DFT results

GeFe2O4 (space group Fd-3m), spins ferromagnetic | PBE+U | largest on-site spin moment: 3.602 μB; vs observed: GeFe2O4 (Fd-3m): ordered moment 3 μB (for Fe, give or take 0.1, in a non-coplanar order with six propagation vectors, by neutron diffraction, on a single crystal)
PbZnTe2, sheet, +1% biaxial strain in its plane | PET-MAD-S 1.6 (machine-learned potential) | energy difference ΔE with respect to the unstrained lattice: 1.675 meV/atom | average in-plane stress σ_2D (+ tensile, − compressive): 0.642 N/m
GeSi2O6 (space group C2), -1.2% uniaxial strain parallel to [001] | HSE06@PBE | theoretical minimum direct band gap: 6.878 eV
low cristobalite (SiO2) | PBE | total energy with respect to the C2/c structure: -7.43 meV/atom
HfSnS3Se (space group P3m1), +2.4% uniaxial strain parallel to [1-100] | HSE06 | theoretical E_gap: 1.20 eV
PbMgS2 (space group Cm) | vdW-DF-cx (remark: doubtful) | theoretical E_gap: 0.81 eV
ordered Mg0.5Zn0.5O (space group P3m1), biaxial ε_∥ = -1.5%, (0001) plane | LDA | electron effective mass m*: 0.27 m_e
CuAu-type In0.5Ga0.5P | LDA | atomic volume: 22.4 Å3/atom
ordered W0.5Mo0.5SeTe (space group P3m1), biaxial ε_∥ = -1%, (0001) plane | PBE+D3(BJ) | unit cell dimension a: 3.348 Å | c lattice constant: 13.23 Å | theoretical density: 8.961 g cm⁻³ | average nearest-neighbor distance: 2.591 Å | minimum distance from Mo to its nearest neighbors: 2.529 Å | longest Mo–X distance (X = first-shell neighbor): 2.701 Å
HgMgSeTe (space group Pmm2), on the lattice of HgCdSeTe | PBE (remark: without LO-TO splitting) | top zone-centre optical mode: 238 cm⁻¹
CsKAgInCl6 (space group P42/mmc) | PBEsol | energy relative to the F-43m ordering: -0.939 meV/atom
Sn (space group Pm-3m) | r2SCAN | atomic volume: 28.5 Å3/atom; vs observed: Sn (I41/amd): volume 27.05 Å³/atom (diffraction)